Li2TeO4 [P4122, tetragonal] by DFT-r2SCAN -> volume 10.8 Å³/atom; vs lab value: volume 10.82 Å³/atom (diffraction)